DFT results

Calculations on PdAgCuIn in P3m1 with PET-OMAD-S (machine-learned potential) yield a volume of 16.2 Å³ per atom.
With LDA, we obtain for SiO₂ in I4₁/amd a volume of 8.5 Å³ per atom. As measured, SiO2 (P3121) has a volume of 12.58 Å³/atom (diffraction).
Calculations on BiVTe4 in P2/m with PET-OMat-S (machine-learned potential) (remark: doubtful: it relaxed to a cell whose proportions differ from the given one's by over 8%) yield a volume of 31.1 Å³ per atom.
Calculations on PbTi₂SiO₈ in P3m1 (under an applied pressure of 3 GPa) with PET-OMAD-S (machine-learned potential) yield a volume of 23.5 Å³ per atom.
With r2SCAN, we obtain for ordered Mg₀.₅Zn₀.₅O in P3m1 a volume of 11.8 Å³ per atom.
With r2SCAN+rVV10, we obtain for TaW₂MoS₈ in Pmm2 ([100] axis strained uniaxially by -2%) a volume of 18.2 Å³ per atom.
Calculations on InGaAlN₃ in P3m1 (+0.75% biaxial strain parallel to (0001)) with PET-OMat-S (machine-learned potential) yield a volume of 12.9 Å³ per atom.
Calculations on t-HfO₂ (+0.75% biaxial strain parallel to (001)) with PBE yield a volume of 11.5 Å³ per atom. Experiment gives unstrained HfO2 (P21/c) a volume of 11.53 Å³/atom (diffraction).
With PET-MAD-S 1.6 (machine-learned potential), we obtain for NbWMoSi₆ in Fmm2 (-1.2% biaxial strain parallel to (001)) a volume of 13.4 Å³ per atom.
With MACE-MPA-0 (machine-learned potential), we obtain for RbGaTe₂ in P6₃/mmc a volume of 32.8 Å³ per atom.
With LDA, we obtain for Mg₂C in Fm3̄m a volume of 12.9 Å³ per atom.
Calculations on ordered Si₀.₅Ge₀.₅O₂ in Cmmm (-2.25% biaxial strain parallel to (001)) with PBEsol yield a volume of 8.4 Å³ per atom.
Calculations on ordered Cd₀.₅Zn₀.₅Se in R3m with PBEsol+U yield a volume of 25.2 Å³ per atom.
Calculations on Mn₆Pt₅Cu in Pmmm (-0.8% biaxial strain parallel to (010)) with MACE-MPA-0 (machine-learned potential) yield a volume of 14.7 Å³ per atom.
With LDA, we obtain for rutile GeO2 in P42/mnm (at 12 GPa) a volume of 8.8 Å³ per atom. Measurements on GeO2 (P42/mnm) at ambient pressure find a volume of 9.22 Å³/atom (diffraction).
With PBEsol, we obtain for corundum-type In2O3 in R-3c (at 2 GPa) a volume of 12.6 Å³ per atom. In the lab, In2O3 (R-3c) at ambient pressure shows a volume of 12.61 Å³/atom (diffraction).
With PBE, we obtain for Ti₃RuFe₄C₂ in P4/mbm a volume of 11.1 Å³ per atom.
Calculations on Eu₃Ag₈Sn₃ in Pnnm with PBE+U yield a volume of 24.1 Å³ per atom.
Calculations on LiInTe₂ in P3m1 with PBEsol yield a volume of 32.0 Å³ per atom.
With GFN1-xTB (tight binding), we obtain for TiSi₃C₄ in P3m1 a volume of 11.3 Å³ per atom.
With PBEsol, we obtain for HfTiN in Cmmm (-2% biaxial strain parallel to (100)) a volume of 13.2 Å³ per atom.
With PBEsol, we obtain for ordered Ga₀.₇₅Al₀.₂₅P in Cm (+2% biaxial strain parallel to (010)) a volume of 20.8 Å³ per atom.
With SevenNet-0 (machine-learned potential), we obtain for ordered Hf₀.₃₇₅Ti₀.₆₂₅Si in Pmm2 (remark: doubtful: it relaxed to a cell whose proportions differ from the given one's by over 8%) a volume of 15.7 Å³ per atom.
Calculations on Fe₂Co₃Pt in Cmmm (+0.8% biaxial strain parallel to (100)) with PBEsol yield a volume of 11.8 Å³ per atom.